Benchmark for stannite Cu2CdGeSe4

### Band gap
| source | value | notes |
|---|---|---|
| GW (G₀W₀@r2SCAN) | 0.31 eV | calculated |
| OFR2 | 0.00 eV | calculated |
| r²SCAN | 0.15 eV | calculated |
| PBEsol0 | 1.12 eV | calculated |
| HSE06 with spin-orbit coupling | 0.78 eV | calculated |
| GGA-PBE | 0.00 eV | calculated |
| GGA-PBEsol | 0.00 eV | calculated |
| PBEsol+D3 | 0.00 eV | calculated |
| PBE0 | 1.47 eV | calculated |
| HSE12 | 1.20 eV | calculated |
| HSE06 | 0.87 eV | calculated |
| LDA | 0.00 eV | calculated |
| mBJ | 0.55 eV | calculated |
| SCAN+rVV10 | 0.00 eV | calculated |
| measured | 1.2 eV | tetragonal stannite, single crystal, 300 K, optical absorption |
| measured | 1.14 eV | powder, external quantum efficiency edge |
| measured | 1.29 eV | stannite, 300 K, indirect |

### Density
| source | value | notes |
|---|---|---|
| r2SCAN+rVV10 | 5.73 g/cm³ | calculated |
| r²SCAN | 5.646 g/cm³ | calculated |
| GGA-PBEsol | 5.741 g/cm³ | calculated |
| HSE06 | 5.58 g/cm³ | calculated |
| measured | 5.45 g/cm³ | α, stannite type |
| measured | 5.707 g/cm³ | stannite, 300 K, X-ray |

### Lattice constant c
| source | value | notes |
|---|---|---|
| HSE06 | 11.15 Å | calculated |
| r²SCAN | 11.08 Å | calculated |
| GGA-PBEsol | 11.02 Å | calculated |
| measured | 11.053 Å | tetragonal stannite, diffraction |